Simulation summary

formula, space group, case, experiment, functional, remark, result
AgCu2I4, P-42m, +1.2% biaxial strain in the (001) plane, -, GFN1-xTB (tight binding), "doubtful: the average over energy may be far from the value at the Fermi level itself, and can even change the other way", density of states within about 0.2 eV of the Fermi level 1.229 states/eV per atom
orthorhombic SrRuNi, Imma, -, -, DFT (LDA), -, density of states within about 0.2 eV of the Fermi level 1.079 states/eV per atom
TiNiSi4, R-3m, +0.75% uniaxial strain along [11-20], -, hybrid DFT (HSE06), -, "density of states within about 0.2 eV of the Fermi level 0.262 states/eV per atom; energy relative to the unstrained cell 0.372 meV/atom; uniaxial stress, positive in tension 1.143 GPa"
hexagonal MgTi, P-6m2, -, -, optB88-vdW, -, density of states within about 0.2 eV of the Fermi level 0.812 states/eV per atom
monoclinic CsO3, P21, in the unit cell of RbO3, -, DFT (PBEsol), -, density of states within about 0.2 eV of the Fermi level 0.991 states/eV per atom
hexagonal Hf3N, P6322, -, -, hybrid DFT (HSE06), -, density of states within about 0.2 eV of the Fermi level 0.181 states/eV per atom; shear modulus (Hill average) 90.45 GPa; Young's modulus (Hill average) 229.3 GPa; elastic constant C11 279.7 GPa; elastic constant C12 115.8 GPa; elastic constant C13 91.06 GPa
monoclinic ZnSi, P21/m, -, -, hybrid DFT (HSE06), -, density of states within about 0.2 eV of the Fermi level 0.173 states/eV per atom
Sc2TiInO, P4/mmm, -, -, WC, -, density of states within about 0.2 eV of the Fermi level 0.733 states/eV per atom; spin polarisation near the Fermi level -10.73 %; largest spin moment on one atom 0.246 μB
Ta4Nb3, P6/mmm, -3.6% biaxial strain in the (0001) plane, -, hybrid DFT (HSE06), -, "density of states within about 0.2 eV of the Fermi level 0.646 states/eV per atom; energy relative to the unstrained cell 47.79 meV/atom; mean in-plane stress, positive in tension -13.07 GPa"
Ta3Mn, Cmmm, on the lattice of W3Mn, -, HSE03, -, density of states within about 0.2 eV of the Fermi level 0.672 states/eV per atom; mean Fermi velocity 5.632 10⁵ m/s
AlB2-type CrB2, P6/mmm, -, "ordered moment = 0.5 μB (hexagonal C32 (AlB2-type), single crystal, for Cr, neutron scattering)", HISS, -, density of states within about 0.2 eV of the Fermi level 0.160 states/eV per atom; spin polarisation near the Fermi level 2.52 %; largest spin moment on one atom 2.573 μB
hexagonal Ti2PtPdGa2, P-6m2, -, -, DFT (PBEsol), -, "density of states within about 0.2 eV of the Fermi level 0.623 states/eV per atom; Drude plasma energy (mean over directions) 5.155 eV; Drude plasma energy (in the basal plane) 3.538 eV; Drude plasma energy (along c) 7.396 eV; resistivity times mean free path, ρλ (mean over directions) 9.548 10⁻¹⁶ Ω m²; resistivity times mean free path, ρλ (in the basal plane) 18.72 10⁻¹⁶ Ω m²"
tetragonal BaAuAgGe2, I-4m2, -, -, SCAN+rVV10, -, density of states within about 0.2 eV of the Fermi level 0.341 states/eV per atom
orthorhombic MnPtNi4, Cmmm, "+1.5% strain along [100], no Poisson relaxation", -, hybrid DFT (HSE06), -, "density of states within about 0.2 eV of the Fermi level 0.304 states/eV per atom; spin polarisation near the Fermi level -31.13 %; largest spin moment on one atom 4.194 μB; energy relative to the unstrained cell 1.817 meV/atom; uniaxial stress, positive in tension 2.830 GPa"
orthorhombic ScTaIr2, Cmmm, -, -, DFT (r2SCAN), -, "density of states within about 0.2 eV of the Fermi level 0.674 states/eV per atom; mean Fermi velocity 4.569 10⁵ m/s; Drude plasma energy (mean over directions) 5.324 eV; resistivity times mean free path, ρλ (mean over directions) 9.571 10⁻¹⁶ Ω m²"
rhombohedral Ti3O, R-3c, -, -, vdW-DF2, -, density of states within about 0.2 eV of the Fermi level 0.689 states/eV per atom
Zr3C2, P-3m1, -1.5% biaxial strain in the (11-20) plane, -, DFT (PBEsol), -, "density of states within about 0.2 eV of the Fermi level 0.471 states/eV per atom; energy relative to the unstrained cell 6.730 meV/atom; mean in-plane stress, positive in tension -4.851 GPa"
trigonal SnGe6C, P3m1, -, -, OFR2, -, density of states within about 0.2 eV of the Fermi level 0.178 states/eV per atom
orthorhombic PtCd2, Cmcm, -, -, HISS, -, density of states within about 0.2 eV of the Fermi level 0.265 states/eV per atom
monoclinic InGaSb2Se2Te4, Pm, -, -, rVV10, -, density of states within about 0.2 eV of the Fermi level 0.199 states/eV per atom
tetragonal Ru2IrNi2Al5, P4mm, "ε_[100] = +3%, uniaxial", -, DFT (r2SCAN), -, "density of states within about 0.2 eV of the Fermi level 0.397 states/eV per atom; energy relative to the unstrained cell 7.749 meV/atom; uniaxial stress, positive in tension 6.450 GPa"
tetragonal Ta2Cu, I4/mmm, in the unit cell of Ta2Pt, -, hybrid DFT (HSE06), -, density of states within about 0.2 eV of the Fermi level 0.757 states/eV per atom; mean Fermi velocity 4.899 10⁵ m/s
rhombohedral SrCoF6, R-3m, -, -, DFT (PBEsol), -, density of states within about 0.2 eV of the Fermi level 0.773 states/eV per atom; spin polarisation near the Fermi level -99.97 %; largest spin moment on one atom 0.734 μB
monoclinic WTlOBr4, C2/m, +0.8% biaxial strain parallel to (100), -, rVV10, -, "density of states within about 0.2 eV of the Fermi level 0.911 states/eV per atom; energy relative to the unstrained cell 1.452 meV/atom; mean in-plane stress, positive in tension 1.061 GPa"